Calculated properties

We ran HSE06@PBE on β-NaS (at 4 GPa) and found that its calculated band gap is 2.40 eV. We ran GGA-PBE on MnFe2Co2 (space group Fmmm) (-3% biaxial strain in the (001) plane, other dimensions held) and found that its density of states within about 0.2 eV of the Fermi level is 1.316 states/eV per atom, its spin polarisation near the Fermi level is -18.12 %, its largest spin moment on one atom is 2.181 μB, its energy relative to the unstrained cell is 32.57 meV/atom and its mean in-plane stress, positive in tension is -16.95 GPa. When NiAl2 (space group P-3m1) is calculated with rev-vdW-DF2, the density of states within about 0.2 eV of the Fermi level is 0.424 states/eV per atom. We ran GGA-PBEsol on ZrTi2N3 (space group P-3m1) (at 2.5 GPa) and found that its density of states within about 0.2 eV of the Fermi level is 0.351 states/eV per atom. We ran r²SCAN on NaV2O5 (space group Pmmn) and found that its volume is 12.1 Å³ per atom. Experiment gives it a volume of 12.12 Å³/atom (diffraction). When Ge4Se3Te (space group Pm) (-3% biaxial strain in the (001) plane) is calculated with SCAN (remark: doubtful: the gap is so narrow that the bands may be crossed or inverted), the calculated band gap is 0.06 eV. When Mg5ZnO6 (space group P4/mmm) is calculated with MACE-MPA-0 (machine-learned potential), the volume is 9.7 Å³ per atom. When AuAgO8Br2 (space group R3m) (at 3 GPa) is calculated with LDA, the calculated band gap is 0.61 eV. We ran LDA on NaGa4 (space group I4/mmm) (+0.5% uniaxial strain along [001]) and found that its density of states within about 0.2 eV of the Fermi level is 0.191 states/eV per atom, its energy relative to the unstrained cell is 0.170 meV/atom and its uniaxial stress, positive in tension is 0.648 GPa. We ran GGA-PBEsol on BP (space group Fm-3m) and found that its density is 3.511 g/cm³, its mean distance to the nearest neighbour is 2.146 Å, its lattice constant a is 4.292 Å and its shortest distance from B to another atom is 2.146 Å. In the lab, BP (F-43m) shows a density of 2.9 g/cm³. When NaBiTi2O6 (space group P4mm) is calculated with GGA-PBE (remark: without LO-TO splitting), the top optical phonon is 769 cm⁻¹. We ran LDA on Ti4HfCN4 (space group R3m) and found that its volume is 9.7 Å³ per atom.